Al5GaP6 [P31m], -1.6% biaxial strain in the (0001) plane; r2SCAN+D3(BJ)-ATM; mean atomic volume 19.8 Å³/atom
hexagonal NiSe, at 3 gigapascals; WC; mean atomic volume 14.9 Å³/atom [observed: NiSe (P63/mmc) at ambient pressure: volume = 15.51 Å³/atom (diffraction)]
PbSe [P63/mmc]; GFN1-xTB (tight binding); mean atomic volume 26.2 Å³/atom [observed: PbSe (Fm-3m): volume = 28.45 Å³/atom (120 K, diffraction)]
GeSi2O6 [C222], biaxially strained by +2% in the (010) plane; GGA-PBE; mean atomic volume 15.1 Å³/atom
CsHfF3 [Pm-3m]; PET-OMat-S (machine-learned potential); mean atomic volume 18.2 Å³/atom
ZrO2 [P42/nmc]; SevenNet-l3i5+D3(BJ) (machine-learned potential); mean atomic volume 11.5 Å³/atom [observed: volume = 11.16 Å³/atom (diffraction)]
ScGaN2 [P3m1], +1% biaxial strain in the (11-20) plane; GGA-PBE; mean atomic volume 13.4 Å³/atom
Li3Mg2Bi2 [C2/m]; PET-MAD-S 1.6 (machine-learned potential); mean atomic volume 23.5 Å³/atom
Cd7S6Se [R3m], biaxially strained by -1.5% in the (0001) plane; PET-OMAD-S (machine-learned potential); mean atomic volume 24.8 Å³/atom
Sc2TiSiO7 [Cm], uniaxially strained by -0.5% along [100]; MACE-MPA-0 (machine-learned potential); mean atomic volume 12.6 Å³/atom
Cs2Se [P63/mmc]; r²SCAN; mean atomic volume 42.0 Å³/atom
HfVS4 [P-6m2]; PBE+D3(BJ); mean atomic volume 18.9 Å³/atom
ordered Ti0.5Zr0.5C [P4/mmm]; GGA-PBEsol; mean atomic volume 11.4 Å³/atom
MoAl2 [P4/mmm], biaxially strained by +0.75% in the (001) plane; PET-OMat-S (machine-learned potential); mean atomic volume 19.4 Å³/atom
face-centered cubic Sn; SCAN; mean atomic volume 27.7 Å³/atom [observed: Sn (I41/amd): volume = 27.06 Å³/atom (298 K, diffraction)]
Li2NiCo3O8 [R3m], at 3 GPa; MACE-MPA-0 (machine-learned potential); mean atomic volume 9.3 Å³/atom
CaTiO3 [R-3]; GGA-PBEsol; mean atomic volume 12.0 Å³/atom [observed: CaTiO3 (Pnma): volume = 11.18 Å³/atom (298 K, diffraction)]
21R-SiC [R3m], +1.2% biaxial strain in the (0001) plane; PET-OMat-S (machine-learned potential); mean atomic volume 10.7 Å³/atom [observed: unstrained SiC (P3m1): volume = 10.34 Å³/atom (diffraction)]
FePtNi6 [Cmcm], biaxially strained by +0.75% in the (010) plane; EAM (force field); mean atomic volume 11.2 Å³/atom
TiVC2 [R-3m]; r²SCAN; mean atomic volume 9.5 Å³/atom
BiNbO4 [Cmmm]; MACE-MPA-0 (machine-learned potential); mean atomic volume 14.7 Å³/atom [observed: BiNbO4 (P-1): volume = 13.55 Å³/atom (diffraction)]
VTa2NbC4 [Pmm2], uniaxially strained by -0.75% along [100]; GGA-PBEsol; mean atomic volume 10.5 Å³/atom
MnCrB7C [Pm]; GGA-PBEsol; mean atomic volume 7.1 Å³/atom
ReTe2 [R3m]; DFT-LDA; mean atomic volume 24.3 Å³/atom
Mg3H4Se5 [P-3m1]; DFT-LDA; mean atomic volume 17.4 Å³/atom
D022 TaAl3; MACE-MPA-0 (machine-learned potential); mean atomic volume 15.3 Å³/atom [observed: volume = 15.75 Å³/atom (293 K, diffraction)]
face-centered cubic Rh; GGA-PBEsol; mean atomic volume 13.5 Å³/atom [observed: volume = 13.75 Å³/atom (diffraction)]
NaAlTe2 [I4/mcm], uniaxially strained by +4.5% along [100]; GGA-PBE; mean atomic volume 30.2 Å³/atom
Sr2FeNbO6 [P4/mmm]; r²SCAN (remark: not the ground state); mean atomic volume 12.6 Å³/atom
In2PAs [P3m1], P3m1 order with 50% unlike pairs; PET-OMat-S (machine-learned potential); mean atomic volume 28.0 Å³/atom
Ge7Si [P3m1]; GGA-PBEsol; mean atomic volume 22.5 Å³/atom
HfTiNO [R3m]; MACE-MPA-0 (machine-learned potential); mean atomic volume 11.0 Å³/atom